DFT results

breithauptite (NiSb) (P63/mmc) (started as P63/mmc) was studied in DFT-r2SCAN, where its cell volume per atom equals 17 A^3/atom. Measurements on NiSb (P63/mmc) find a volume of 17.28 Å³/atom (diffraction).
Within DFT (LDA), ordered Mg0.5Zn0.5Te (No. 156) is found to have a cell volume per atom of 30 A^3/atom.
Within PET-OMAD-S (machine-learned potential), Ta2Mo3Co3 (No. 38) (at 3 GPa) is found to have a cell volume per atom of 14 A^3/atom.
Within DFT (LDA), La2Co3Cu3 (No. 47) (-2.4% biaxial strain in the (001) plane) is found to have a cell volume per atom of 14 A^3/atom.
GaAl4As4Bi (No. 160) was studied in GFN1-xTB (tight binding), where its cell volume per atom equals 25 A^3/atom.
Within GFN1-xTB (tight binding), RuCo2NiSi8 (Cmmm) (at 7.5 GPa) is found to have a cell volume per atom of 14 A^3/atom.
TiV2NbO8 (No. 12) was studied in DFT-PBE, where its cell volume per atom equals 11 A^3/atom.
LaMgGa (P-6m2) was studied in SevenNet-0 (machine-learned potential), where its cell volume per atom equals 26 A^3/atom. Experiment gives LaMgGa (P-62m) a volume of 25.56 Å³/atom (diffraction).
Within MACE-MPA-0 (machine-learned potential), MgCoO2 (No. 8) (-0.5% biaxial strain in the (100) plane) is found to have a cell volume per atom of 12 A^3/atom.
In2Ga4N3As3 (No. 156) was studied in DFT-PBE, where its cell volume per atom equals 18 A^3/atom.
LuGa2AlO6 (No. 8) was studied in DFT-r2SCAN, where its cell volume per atom equals 11 A^3/atom.
Within Vashishta (force field), wurtzite InP (+1.2% uniaxial strain along [0001]) is found to have a cell volume per atom of 26 A^3/atom. Experimentally, unstrained InP (F-43m) has a volume of 25.03 Å³/atom (diffraction).
ordered Mg0.5Zn0.5O (No. 156) (+2% biaxial strain in the (0001) plane) was studied in DFT-PBE, where its cell volume per atom equals 12 A^3/atom.
ordered W0.5Mo0.5NBr (No. 187) was studied in PBE+D3(BJ), where its cell volume per atom equals 14 A^3/atom.
ordered Sn0.25Si0.75O2 (No. 71) was studied in SevenNet-l3i5 (machine-learned potential), where its cell volume per atom equals 9 A^3/atom.
Ru2AsSi (Fm-3m) was studied in SevenNet-l3i5 (machine-learned potential), where its cell volume per atom equals 13 A^3/atom.
Al2AsSb (R3m) (+2% biaxial strain in the (11-20) plane) was studied in DFT-PBE, where its cell volume per atom equals 28 A^3/atom.
GeSi3C3Sn (P3m1) (at 9 GPa) was studied in DFT (LDA), where its cell volume per atom equals 13 A^3/atom.
BiNbC2 (No. 186) was studied in r2SCAN+D3(BJ), where its cell volume per atom equals 19 A^3/atom.
Na2Li2SeTe (P4mm) was studied in PET-OMat-S (machine-learned potential), where its cell volume per atom equals 23 A^3/atom.
TiNbAlC (No. 164) (P-3m1 order with 0% unlike pairs) was studied in DFT-PBEsol, where its cell volume per atom equals 14 A^3/atom.
Within rev-vdW-DF2, TaNbMo3 (No. 8) (-1% uniaxial strain along [010]) is found to have a cell volume per atom of 16 A^3/atom.
Within PET-MAD-S 1.6 (machine-learned potential), quartz-type BeF2 (No. 152) is found to have a cell volume per atom of 11 A^3/atom. As measured, BeF2 (P3121) has a volume of 11.21 Å³/atom (100 K, diffraction).
PtAgCuAl (Pmmm) (at 9 GPa) was studied in DFT-PBEsol, where its cell volume per atom equals 14 A^3/atom.
GaAl5P2Sb4 (No. 8) (+3% uniaxial strain along [010]) was studied in PET-OMat-S (machine-learned potential), where its cell volume per atom equals 27 A^3/atom.
Within Stillinger-Weber (force field), Cd5HgSTe5 (No. 8) is found to have a cell volume per atom of 32 A^3/atom.
Within DFT-PBEsol, Ti2TaNbRu4 (P4/mmm) (+0.8% biaxial strain in the (001) plane) is found to have a cell volume per atom of 15 A^3/atom.
Within PET-OMat-S (machine-learned potential), Ba2ZrSnO6 (No. 225) (-1% biaxial strain in the (001) plane) is found to have a cell volume per atom of 15 A^3/atom.
ZrMnAuIn (No. 99) was studied in SevenNet-l3i5 (machine-learned potential) (remark: doubtful: it relaxed to a cell whose proportions differ from the given one's by over 8%), where its cell volume per atom equals 19 A^3/atom.
HfNbSn2Se8 (No. 8) was studied in PBE+D3(BJ), where its cell volume per atom equals 25 A^3/atom.
Within vdW-DF-cx, CaH12O6Br2 (P321) (+1% uniaxial strain along [0001]) is found to have a cell volume per atom of 10 A^3/atom. In the lab, unstrained CaH12O6Br2 (P321) shows a volume of 11.04 Å³/atom (diffraction).
Na2AgSn (No. 194) (+1.5% uniaxial strain along [0001]) was studied in DFT-PBE, where its cell volume per atom equals 27 A^3/atom.